compound; space group; case; experimental value; functional; remark; result
Sn2Hf2S7Se; #156; -; -; SCAN; -; calculated electronic band gap 0.77 eV
WMo; Cmmm; -0.8% uniaxial strain along [001]; -; EAM (force field); without LO-TO splitting; highest optical phonon frequency at Γ 271 cm-1
GaN; P63/mmc; -; GaN (P63mc): volume 11.52 Å³/atom (diffraction); GFN1-xTB (tight binding); -; average volume per atom 11.3 Å³/atom
Hf2ZrTi2O10; #160; -; -; vdW-DF; doubtful: it includes the strain energy of another functional's geometry; formation energy -3.31 eV/atom
Cd3Y2In3; #187; -; -; LDA; -; N(E) within ~0.2 eV of EF 0.563 states/eV per atom
CaYGaO4; I4mm; -; -; MACE-MPA-0 (machine-learned potential); -; average volume per atom 12.3 Å³/atom
ZrS2; #137; -; -; HSE06; -; calculated smallest direct gap 1.708 eV
PbGeSSe; #26; -1% biaxial strain in the (010) plane; -; PW91; -; orientationally averaged effective hole mass (harmonic average) 0.387 m_0